| compound | space group | system | measured | method | result |
|---|---|---|---|---|---|
| BeCd2O3 | Cmc21 | - | - | r2SCAN meta-GGA | computed least direct gap 1.45 eV |
| O5Sn2Sr | Cmcm | - | - | r2SCAN meta-GGA | computed least direct gap 3.10 eV |
| CdCoS2 | R3m | - | - | HSE06 hybrid DFT | computed least direct gap 2.92 eV; density 4.37 g/cm³; energy above competing phases 39 meV/atom |
| P2S4Se | C2/c | - | - | r2SCAN meta-GGA | computed least direct gap 2.23 eV |
| N3ScSrZr | P63mc | - | - | r2SCAN meta-GGA | computed least direct gap 1.41 eV |
| ordered Mg0.4Cd0.6S | C2 | - | - | HSE06 hybrid DFT | computed least direct gap 3.01 eV; computed band gap with spin-orbit coupling 3.00 eV |
| MnTiN2 | Pna21 | - | - | HSE06 hybrid DFT | computed least direct gap 2.70 eV |
| zinc-blende CoO | F-43m | - | - | r2SCAN+U+rVV10 | computed least direct gap 1.53 eV |
| CrSiTeO7 | P1 | - | - | r2SCAN+rVV10 | computed least direct gap 1.41 eV |
| Sc2(CN2)3 | R-3c | - | - | SCAN | computed least direct gap 3.77 eV |
| BaNa2O4Si | P21/m | - | - | HSE06 hybrid DFT | computed least direct gap 5.43 eV |
| Al2GeSe6Zn | P2 | - | - | r2SCAN+rVV10 | computed least direct gap 0.84 eV |
| KAgF4 | Cmcm | - | KAgF4 (KBrF4 type, I4/mcm): density = 3.81 g/cm³ (powder, X-ray density) | HSE06 hybrid DFT | computed least direct gap 4.22 eV; density 3.40 g/cm³; energy above competing phases 16 meV/atom |
| HfNi2O4 | P4/nmm | - | - | r2SCAN+U | computed least direct gap 2.58 eV |
| BaTa4O11 | P6322 | - | - | r2SCANh | computed least direct gap 4.94 eV; computed band gap with spin-orbit coupling 4.61 eV; density 8.06 g/cm³; energy above competing phases 12 meV/atom |
| Ra2LaTaO6 | R-3 | - | - | HSE06 hybrid DFT | computed least direct gap 5.06 eV; computed band gap with spin-orbit coupling 5.03 eV |
| Cs4SnTe4 | I-42m | - | - | HSE06 hybrid DFT | computed least direct gap 2.56 eV |
| Be3CuO4 | I-42m | - | - | r2SCAN+U | computed least direct gap 1.50 eV |
| ordered In0.25Ga0.75N | I-42m | - | In0.25Ga0.75N (alloy, P63mc): band gap = 2.55 eV (film, 105 nm, 295 K, optical transmission) | HSE06 hybrid DFT | computed least direct gap 2.15 eV |
| CoLa2S5Ti | Pnma | - | - | r2SCAN+rVV10 | computed least direct gap 0.13 eV |
| CaCu3Ge2O12V2 | Pn-3 | - | - | HSE06 hybrid DFT | computed least direct gap 2.66 eV |
| Ga2HfN5Ta | Pna21 | - | - | r2SCAN meta-GGA | computed least direct gap 1.98 eV |
| zinc thioaluminate (ZnAl2S4) | R3 | - | - | r2SCAN meta-GGA | computed least direct gap 3.13 eV |
| MoO3Y | Pnma | - | - | HSE06 hybrid DFT | computed least direct gap 2.67 eV; computed band gap with spin-orbit coupling 2.67 eV |
| zinc-blende Ge0.5Si0.5 | - | - | - | HSE06 hybrid DFT | computed least direct gap 2.50 eV; density 3.91 g/cm³; energy above competing phases 18 meV/atom |
| F7FeZr | P21/c | - | - | r2SCAN+U+rVV10 | computed least direct gap 4.06 eV |
| N4SiZr2 | I41/amd | - | - | r2SCAN meta-GGA | computed least direct gap 0.39 eV |
| CuNbO3 | P2 | NSP calculation | CuNbO3 (C2/m): smallest direct gap = 2.09 eV (powder, diffuse reflectance) | r2SCAN meta-GGA | computed least direct gap 0.61 eV |
| strontium hexafluorotitanate (SrTiF6) | R-3 | - | - | HSE06 hybrid DFT | computed least direct gap 7.30 eV |
| Na2O5PtZr | Pnma | - | - | r2SCAN meta-GGA | computed least direct gap 2.28 eV |
| magnesium metaborate (MgB2O4) | C2/c | - | - | HSE06 hybrid DFT | computed least direct gap 8.99 eV |
| Al6BeNaNi4O18 | P21/m | - | - | r2SCAN meta-GGA | computed least direct gap 0.92 eV |